We ran HSE06@PBE on GeSiO4 (P-3m1) and found that its theoretical band gap is 5.62 eV.
When tetragonal Cu2MnGaSe4 (I-4) (-1% uniaxial strain along [001]) is calculated with MACE-MPA-0 (machine-learned potential), the volume is 22.7 Å³ per atom.
We ran LAK on rocksalt TaC and found that its density of states within about 0.2 eV of the Fermi level is 0.302 states/eV per atom and its mean Fermi velocity is 10.18 10⁵ m/s.
When InGa2AlS6 (Cm) is calculated with SevenNet-0 (machine-learned potential) (remark: doubtful: it relaxed to a cell whose proportions differ from the given one's by over 8%), the volume is 23.8 Å³ per atom.
We ran GGA-PBE on tetragonal KLaZr2O6 (P4/mmm) and found that its mean electron mass is 0.52 electron masses.
When InGa3S4 (P3m1) (on the lattice of InGa3Se4) is calculated with r²SCAN+D3(BJ), the lowest optical phonon at the zone centre (negative if imaginary) is 13.39 cm⁻¹.
We ran GGA-PBE on tetragonal Pb2ZrSnO6 (P4/mmm) and found that its hole mass (harmonic mean over directions) is 0.480 m_e.
We ran GGA-PBE on monoclinic MnSnTa2O8 (C2/m) (+2.4% biaxial strain in the (100) plane) and found that its largest spin moment on one atom is 4.832 μB, its energy relative to the unstrained cell is 5.232 meV/atom and its mean in-plane stress, positive in tension is 2.240 GPa.
In experiments on GaP (P63mc), the band gap is 2.19 eV (nanostructure, film, 10 K, photoluminescence excitation). When wurtzite GaP (P63mc) (+0.8% uniaxial strain along [11-20]) is calculated with PW91, the theoretical band gap is 1.28 eV.
We ran GGA-PBEsol on orthorhombic CoNiGeSi (Pmm2) (-1.5% uniaxial strain along [100]) and found that its volume is 11.8 Å³ per atom.
We ran GGA-PBEsol on Y4Sb2Te3 (P-43m) and found that its theoretical band gap is 0.00 eV.
When tetragonal ordered ZnS0.5Se0.5 (P-4m2) is calculated with GGA-PBEsol, the energy of formation is -0.74 eV per atom.
We ran rSCAN on tetragonal DyBi2O4F (P4/mmm) and found that its net moment is 0.63 μB per atom.
In the lab, GdAlO3 (Pnma) shows a bulk modulus of 203 GPa. We ran SevenNet-0 (machine-learned potential) on GdAlO3 (P3m1) and found that its bulk modulus is 47 GPa.
When Pt3PdSi4 (Pm) (+3.6% shear strain between [001] and [100]) is calculated with r²SCAN, the density of states within about 0.2 eV of the Fermi level is 0.220 states/eV per atom.
Experimentally, Ru2Si (Pnma) has a density of 9.749 g/cm³ (X-ray). When Ru2Si (P-62m) is calculated with GGA-PBEsol, the density is 9.620 g/cm³, the mean distance to the nearest neighbour is 2.355 Å, the lattice constant a is 6.034 Å, the lattice constant c is 3.780 Å and the mean distance from the Ru site to its first shell of neighbours is 2.628 Å.